When Cr<sub>3</sub>GaS<sub>6</sub> [Imm2] is calculated with r²SCAN, the formation energy from the elements is -1.0 eV atom⁻¹.
We ran r²SCAN on K2ZnSn [Cmcm] and found that its formation energy from the elements is -0.3 eV atom⁻¹.
When W<sub>3</sub>PbO<sub>9</sub> [P6/mmm] is calculated with r²SCAN, the formation energy from the elements is -2.2 eV atom⁻¹.
When CoNaKO<sub>3</sub> [P2<sub>1</sub>] is calculated with r2SCAN+U, the formation energy from the elements is -1.4 eV atom⁻¹.
We ran PBE on ScLaSi [I4/mmm] and found that its formation energy from the elements is -0.6 eV atom⁻¹.
We ran r²SCAN on VBa<sub>2</sub>O<sub>4</sub> [I4/mmm] and found that its formation energy from the elements is -3.0 eV atom⁻¹.
When LuBiB<sub>2</sub>O<sub>6</sub> [P2<sub>1</sub>/m] is calculated with r²SCAN, the formation energy from the elements is -2.6 eV atom⁻¹.
We ran r²SCAN on BiCuS2 [R-3m] and found that its formation energy from the elements is -0.2 eV atom⁻¹. Measurements on BiCuS2 (Pnma) find a formation enthalpy of -138.2 kJ/mol (298 K, EMF).
When FeMnCa<sub>2</sub>O<sub>5</sub> [Ima2] is calculated with r2SCAN+U, the formation energy from the elements is -2.5 eV atom⁻¹.
When AlMgKF<sub>6</sub> [F-43m] is calculated with PBE, the formation energy from the elements is -3.4 eV atom⁻¹.
When CrTiO<sub>5</sub>P [C2/c] is calculated with r²SCAN, the formation energy from the elements is -2.5 eV atom⁻¹.
When Fe<sub>3</sub>MnB [Pbcm] is calculated with r²SCAN, the formation energy from the elements is -0.1 eV atom⁻¹.
When H2TeO4 [P21/c] is calculated with r2SCAN+rVV10, the formation energy from the elements is -1.0 eV atom⁻¹.
When NiMg<sub>2</sub>KH<sub>8</sub> [P-3m1] is calculated with PBE, the formation energy from the elements is -0.1 eV atom⁻¹.
When Ca2YAs2 [P-3m1] is calculated with PBE, the formation energy from the elements is -1.1 eV atom⁻¹.
We ran r²SCAN on GdBa<sub>2</sub>NaS<sub>4</sub> [Fmm2] and found that its formation energy from the elements is -2.2 eV atom⁻¹.
We ran r²SCAN on GaZnNiMn<sub>3</sub> [P3m1] and found that its formation energy from the elements is -0.2 eV atom⁻¹.
When NdKSiS<sub>4</sub> [P2<sub>1</sub>] is calculated with r²SCAN, the formation energy from the elements is -1.7 eV atom⁻¹.
We ran r2SCAN+rVV10 on Rh<sub>3</sub>Te<sub>4</sub> [R-3m] and found that its formation energy from the elements is -0.4 eV atom⁻¹.
We ran PBE on CuTiSi [P4/nmm] and found that its formation energy from the elements is -0.5 eV atom⁻¹.
We ran PBE on PbSr<sub>2</sub>O<sub>4</sub> [Pbam] and found that its formation energy from the elements is -2.0 eV atom⁻¹. In experiments on it, the formation enthalpy is -1565 kJ/mol (powder, 298.15 K, isoperibol solution calorimetry in 6M HCl).
When CoO2 [P-31m] is calculated with r2SCAN+rVV10, the formation energy from the elements is -1.1 eV atom⁻¹.
We ran PBE on Be<sub>3</sub>Ir<sub>2</sub>Hf [P6/mmm] and found that its formation energy from the elements is -0.6 eV atom⁻¹.
When Ni<sub>2</sub>YSi<sub>2</sub> [I4/mmm] is calculated with r²SCAN, the formation energy from the elements is -0.9 eV atom⁻¹.
When CdGa2SiAs4 [I-42m] is calculated with r2SCAN+rVV10, the formation energy from the elements is -0.3 eV atom⁻¹.
We ran r²SCAN on PbS [P2<sub>1</sub>/m] and found that its formation energy from the elements is -0.6 eV atom⁻¹. Experimentally, PbS (Fm-3m) has a formation enthalpy of -100 kJ/mol (298 K).
When Ra<sub>2</sub>TlBr<sub>5</sub> [I4/mcm] is calculated with r2SCAN+rVV10, the formation energy from the elements is -2.0 eV atom⁻¹.
We ran r2SCAN+rVV10 on CrMnO<sub>4</sub> [C2/m] and found that its formation energy from the elements is -2.0 eV atom⁻¹.
We ran r2SCAN+U on MnMg<sub>4</sub>O<sub>5</sub> [R-3m] and found that its formation energy from the elements is -2.8 eV atom⁻¹.
When MnMg<sub>2</sub>PBr<sub>3</sub> [P-3m1] is calculated with r2SCAN+rVV10, the formation energy from the elements is -1.3 eV atom⁻¹.
When K5ScS4 [I-4] is calculated with r2SCAN+rVV10, the formation energy from the elements is -1.5 eV atom⁻¹.
When Pb<sub>3</sub>InSrCs<sub>3</sub> [Cmc2<sub>1</sub>] is calculated with r²SCAN, the formation energy from the elements is -0.4 eV atom⁻¹.